PET-OMAD-S (machine-learned potential) gives orthorhombic Pb3SnS2Se2 in Pmmm, no. 47 (remark: without LO-TO splitting) a top optical phonon of 188 cm-1.
SevenNet-0 (machine-learned potential) predicts that orthorhombic Fe2CoNi3B6 in Amm2, no. 38 has a volume of 8.0 Å³/atom.
PBE gives tetragonal SnSi2Ge3 in I-4m2, no. 119 a lowest optical phonon at the zone centre (negative if imaginary) of 62.70 cm⁻¹.
PBE gives tetragonal CaPd2As2 in I4/mmm, no. 139 (+3% biaxial strain in the (001) plane) a density of states within about 0.2 eV of the Fermi level of 0.371 states/eV per atom, an energy relative to the unstrained cell of 8.961 meV/atom and a mean in-plane stress, positive in tension of 2.459 GPa.
GW (G0W0 from PBE) predicts that cubic LaAlO3 (+1.6% biaxial strain in the (001) plane) has a calculated band gap of 4.52 eV. Experiment gives unstrained LaAlO3 (R-3c) a band gap of 5.6 eV (single crystal, optical measurement).
r²SCAN+SOC gives hexagonal HfMoN2 in P-6m2, no. 187 an energy of formation of -1.02 eV/atom.
PBE gives trigonal ordered Hf0.5Ti0.5SiC2 in P3m1, no. 156 (+1.5% biaxial strain in the (0001) plane) a lattice constant a of 3.305 Å, a lattice constant c of 10.88 Å, a density of 5.331 g/cm³, a mean distance to the nearest neighbour of 1.971 Å, a shortest distance from Si to its first shell of neighbours of 1.904 Å and a longest distance from Si to its first shell of neighbours of 1.995 Å.
PBEsol gives monoclinic AgAlSb4O12 in P2/m, no. 10 a shortest distance from Ag to its first shell of neighbours of 2.274 Å and a longest distance from Ag to its first shell of neighbours of 2.315 Å.
rVV10 gives CdCl2-type CoCl2 in R-3m (-1.6% uniaxial strain along [11-20]) (remark: without LO-TO splitting) a top optical phonon of 249 cm-1.
r²SCAN+SOC predicts that AuSi4 in Ccce has a density of states within about 0.4 eV of the Fermi level of 0.351 states/eV per atom.
r²SCAN+D3(BJ) gives MoSeS in P-3m1 (-0.5% uniaxial strain along [11-20]) a calculated smallest direct gap of 0.861 eV.
PBE+D3(BJ) gives Mo2SSe3 in P3m1 (+1.5% shear strain between [1-100] and [11-20]) a mean distance to the nearest neighbour of 2.479 Å, a shortest distance from S to its first shell of neighbours of 2.406 Å and a longest distance from S to its first shell of neighbours of 2.417 Å.
PBE gives NbZrCrN3 in I4mm (+1% biaxial strain in the (001) plane) a net moment of 0.00 μB/atom.
PBE+D3(BJ) predicts that monoclinic BiSbSeTe2 in P21/m, no. 11 (+1.2% uniaxial strain along [100]) has a volume of 30.9 Å³/atom.
LDA predicts that 1T-HfS2 in P-3m1 (+1.12% shear strain between [1-100] and [0001]) has a hole mass (harmonic mean over directions) of 0.640 m_e, an energy relative to the unstrained cell of 0.149 meV/atom and a shear stress of 0.203 GPa.
PBE predicts that trigonal Cd2AsCl in P3m1, no. 156 (+2% biaxial strain in the (0001) plane, other dimensions held) has an energy relative to the unstrained cell of 6.492 meV/atom and a mean in-plane stress, positive in tension of 1.551 GPa.
PBE gives Hg2SeTe in R-3m a volume of 27.0 Å³/atom.
HSEsol predicts that orthorhombic perovskite SrZrO3 in Pnma, no. 62 (+1.5% uniaxial strain along [010]) has a calculated smallest direct gap of 5.315 eV.
PET-OMat-S (machine-learned potential) gives orthorhombic VRu2IrO8 in Cmm2, no. 35 a volume of 10.7 Å³/atom.
PBE predicts that orthorhombic Y2ScTaO7 in Cmmm, no. 65 (on the lattice of La2ScTaO7) has a mean distance to the nearest neighbour of 2.149 Å and a mean distance from the Y site to its 6 nearest neighbours of 2.367 Å.
vdW-DF-cx predicts that tetragonal Mn2PCl in P4mm, no. 99 has a volume of 18.6 Å³/atom.
PBE+D3(BJ) gives trigonal Zr3S2Se4 in P-3m1, no. 164 a calculated band gap of 0.16 eV.
PBEsol gives tetragonal TaTiRu2 in P4/mmm, no. 123 (+3% biaxial strain in the (100) plane) a lattice constant c of 6.442 Å, a density of 11.71 g/cm³, a mean distance to the nearest neighbour of 2.692 Å, a shortest distance from Ti to its first shell of neighbours of 2.674 Å, a longest distance from Ti to its first shell of neighbours of 2.674 Å and a strain normal to the (100) plane of -2.468 %.
WC predicts that FeB-type TiSi in Pnma, no. 62 (-1.2% uniaxial strain along [100]) has a density of states within about 0.2 eV of the Fermi level of 0.283 states/eV per atom.
PBEsol gives orthorhombic Cr3Nb2WN6 in Cmmm, no. 65 a volume of 9.6 Å³/atom.
vdW-DF predicts that cubic SrTiO3 has a volume of 12.6 Å³/atom. Experiment gives SrTiO3 (Pm-3m) a volume of 11.91 Å³/atom (diffraction).
revTPSS predicts that YLuO3 in P3m1 (+3.6% biaxial strain in the (0001) plane) has a calculated band gap of 4.16 eV.
PBE gives rhombohedral LiBiTi2O6 in R3, no. 146 (-1% biaxial strain in the (0001) plane) a mean electron mass of 1.60 m_e.
MACE-MPA-0 (machine-learned potential) gives rhombohedral AlCrO3 in R3c, no. 161 a volume of 9.5 Å³/atom.
MACE-MPA-0+D3(BJ) (machine-learned potential) gives trigonal ordered W0.5Mo0.5S1.5Se0.5 in P3m1, no. 156 (+0.5% biaxial strain in the (0001) plane) a volume of 18.5 Å³/atom.
r2SCAN gives hexagonal V2NbN3 in P-6, no. 174 (+0.75% biaxial strain in the (0001) plane) a volume of 10.2 Å³/atom.
PBEsol predicts that rhombohedral ordered Cd0.25Zn0.75Se in R3m, no. 160 has an energy of formation of -0.57 eV/atom.